First-principles data

Na2RuTaO6 in P21/c, j: 0.88, double counting: following, kelvin: 600
functional: PBEsol+DMFT at 600 K with J = 0.88 eV
magnetic-ion contribution to the states at the poorer edge of the DMFT gap (0 if there is no gap or a wide band sets it): 46 %

ZrSeS in P3m1
functional: G0W0 with the Wannier-Mott model (from r2SCAN)
remark: estimated for the indirect exciton, with the direct one at 2.21 eV, and with the binding by the Wannier-Mott model
calculated optical gap E_opt from G_0W_0 plus the Bethe-Salpeter equation: 1.52 eV
experiment: ZrSeS (alloy, P-3m1): band gap = 1.32 eV (optical absorption)

Be2Ga2Te5 in C2
functional: r2SCAN
mass per unit volume: 5.30 g/cm³
ΔE vs. competing phases: 15 meV per atom
crystal binding energy relative to isolated atoms: 3.16 eV/atom

MnBe4Zn in F-43m
functional: PBE
largest site-resolved magnetic moment: 2.56 Bohr magnetons
spontaneous magnetization: 0.55 T
magnitude of the spin polarization at the Fermi level: 67 %
magnetic energy difference ΔE = E_other − E_FM (lowest-energy other order): 94 meV per magnetic atom

cesium tin iodide Cs3Sn2I9 in P3m1
functional: r2SCAN+rVV10
mass per unit volume: 4.79 g/cm³
ΔE vs. competing phases: 4 meV per atom
crystal binding energy relative to isolated atoms: 2.67 eV/atom

SrLaNiO4 in Cmcm
functional: r2SCAN
largest site-resolved magnetic moment: 0.82 Bohr magnetons
spontaneous magnetization: 0.00 T
magnetic energy difference ΔE = E_other − E_FM (lowest-energy other order): -11 meV per magnetic atom

chromium titanium bromide CrTiBr6 in P-31c
functional: r2SCAN+rVV10
formation enthalpy: -1.25 eV/atom

rubidium iron sulfide RbFeS2 in C2
functional: r2SCAN
formation enthalpy: -0.93 eV/atom

yttrium manganese carbide Y2Mn2C3 in C2/m
functional: r2SCAN
formation enthalpy: -0.35 eV/atom

zinc molybdenum oxide Zn2Mo3O8 in P3m1
functional: r2SCAN
mass per unit volume: 6.29 g/cm³
ΔE vs. competing phases: 66 meV per atom
crystal binding energy relative to isolated atoms: 5.20 eV/atom

thallium protactinium fluoride TlPaF6 in R-3m
functional: r2SCAN
mass per unit volume: 6.10 g/cm³
ΔE vs. competing phases: 28 meV per atom
crystal binding energy relative to isolated atoms: 5.24 eV/atom

cesium gadolinium indium selenide Cs2GdInSe4 in I-42m
functional: r2SCAN+rVV10
largest site-resolved magnetic moment: 7.00 Bohr magnetons
spontaneous magnetization: 0.30 T
magnetic energy difference ΔE = E_other − E_FM (lowest-energy other order): 0.0 meV per magnetic atom